compound; space group; case; functional; result; lab value
L10 CoPt; #123; -; r2SCAN; "largest local moment 2.20 μB; magnetisation μ0M 1.07 T; absolute value of the spin polarization at EF 58 %; energy advantage of parallel spin alignment over the best alternative arrangement 24 meV per magnetic atom"; ordered moment = 1.7 μB (for Co, on a powder), net moment = 1.2 μB/atom
Sr2BiCl; #166; -; r2SCAN+rVV10; ν_NQR of the highest-frequency ²⁰⁹Bi line 39.0 MHz; -
YAgCdP2; P3m1; -; BEEF-vdW; magnetic moment 0.0 μB/atom; -
A15 Nb3Sn; Pm-3n; -; linear response in PBEsol; λep 2.69; electron–phonon coupling constant = 1.57 (integral of a published tunnelling spectral function)
CuZn3; P63/mmc; -; r2SCAN; formation energy per atom -0.1 eV atom⁻¹; CuZn3 (phase not stated): formation enthalpy = -33.5 kJ/mol (298 K)
Ba2BiBr; #166; gap: own, wavelength: 2000, thickness: 500; r2SCAN+rVV10; birefringence value (Δn) at λ = 2000 nm 0.052; -
Sr2YSbO6; #225; -; HSE06; calculated Eg^dir 5.50 eV; -
KNaTe; #194; -; G0W0@r2SCAN (with r2SCAN's spin-orbit coupling added); "calculated lowest direct energy gap at the G0W0 level including spin–orbit interaction 3.35 eV; calculated energy of the minimum direct gap above Eg in G₀W₀ with SO coupling 0.00 eV"; -
wulfenite (PbMoO4); -; -; HSE06; calculated Eg^dir 3.88 eV; -
CsCu2TaSe4; #40; -; r2SCAN+rVV10; atomic volume 27 Å³/atom; -
K4BeSb2; #166; -; r2SCAN+rVV10; atomic volume 40 Å³/atom; -
LiHg3; #194; -; r2SCAN; atomic volume 22 Å³/atom; -